Calculated properties

WGeSi [I4mm] by DFT (PBEsol) → DOS within ~0.2 eV of E_F 0.176 states/eV per atom, Fermi velocity averaged over the Fermi surface 4.786 10⁵ m/s
W3Pt [P2/m] by DFT (PBE) → DOS within ~0.2 eV of E_F 0.762 states/eV per atom
Fe-Co-Mn compound Fe3Co2Mn [P-3m1] by DFT (PBEsol) → DOS within ~0.2 eV of E_F 0.946 states/eV per atom, spin polarization ratio near the Fermi energy 34.16 %, largest atomic spin magnetic moment 2.653 μ_B
Pt2Si (diplatinum silicide) [P6_3/mmc], under 16 GPa by DFT (PBE) → DOS within ~0.2 eV of E_F 0.483 states/eV per atom
Au (gold) [Fm-3m] by optB88-vdW → DOS within ~0.2 eV of E_F 0.291 states/eV per atom, Fermi velocity averaged over the Fermi surface 13.32 10⁵ m/s, shear modulus (VRH average) 16.89 GPa, Young's modulus E in the Hill approximation 48.76 GPa, elastic constant C11 156.2 GPa, elastic constant C12 137.0 GPa [experiment: shear modulus 27 GPa, Young's modulus 77 GPa (298 K, commercial purity), C11 190 GPa, C12 157 GPa (single crystal, 298 K, adiabatic)]
WC-type NbN [P-6m2] by DFT (PBE) → DOS within ~0.2 eV of E_F 0.114 states/eV per atom, shear modulus (VRH average) 214.1 GPa, Young's modulus E in the Hill approximation 523.3 GPa, energy relative to the I41md phase -29.00 meV atom⁻¹, Poisson's ratio (Voigt–Reuss–Hill average) 0.222, isotropic aggregate V_P 8.592 km s⁻¹ [experiment: NbN (hexagonal epsilon-NbN, P63/mmc): shear modulus 200.5 GPa (ceramic, 300 K, ultrasonic interferometry), Poisson's ratio 0.272 (ceramic, 300 K, ultrasonic interferometry), longitudinal speed of sound 8.77 km/s (ceramic, 300 K, ultrasonic interferometry); NbN (phase not stated): Young's modulus 493 GPa]
Ni-Al compound Ni2Al5 [R-3m], +1.6% biaxial strain in (0001), no Poisson relaxation by DFT (PBEsol) → DOS within ~0.2 eV of E_F 0.405 states/eV per atom, elastic strain energy 5.981 meV atom⁻¹, half-trace of the in-plane stress tensor (compression negative) 3.782 GPa
Fe-Pt-Ni compound FePt2Ni [P4/mmm], strained +2.25% in shear between [100] and [001] by DFT (PBE) → DOS within ~0.2 eV of E_F 0.810 states/eV per atom, Fermi velocity averaged over the Fermi surface 3.586 10⁵ m/s, spin polarization ratio near the Fermi energy -54.37 %, largest atomic spin magnetic moment 3.143 μ_B, elastic strain energy 2.315 meV atom⁻¹, shear stress component 2.466 GPa
MnP-type iron monophosphide [Pnma], +1% equibiaxial strain in (001) by DFT (PBEsol) (remark: not the ground state) → DOS within ~0.2 eV of E_F 0.481 states/eV per atom, spin polarization ratio near the Fermi energy -46.32 %, largest atomic spin magnetic moment 0.399 μ_B, elastic strain energy 2.909 meV atom⁻¹, half-trace of the in-plane stress tensor (compression negative) 4.066 GPa [experiment: unstrained FeP (Pnma): ordered moment 0.37 μB (for Fe, 4.2 K, Fe II site)]
ZrVN2 (zirconium vanadium nitride) [P4/mmm] by DFT-LDA → DOS within ~0.2 eV of E_F 0.752 states/eV per atom, Fermi velocity averaged over the Fermi surface 4.324 10⁵ m/s
Mn-Ru-Pt-Pd compound MnRu3Pt2Pd2 [Pmmm] by DFT-LDA (remark: not the ground state) → DOS within ~0.2 eV of E_F 1.189 states/eV per atom, spin polarization ratio near the Fermi energy 14.03 %, largest atomic spin magnetic moment 1.359 μ_B
CsCl-type LuIr, +1% biaxial strain in (001), no Poisson relaxation by PBEsol+SOC (remark: doubtful) → DOS within ~0.2 eV of E_F 0.206 states/eV per atom, Fermi velocity averaged over the Fermi surface 2.243 10⁵ m/s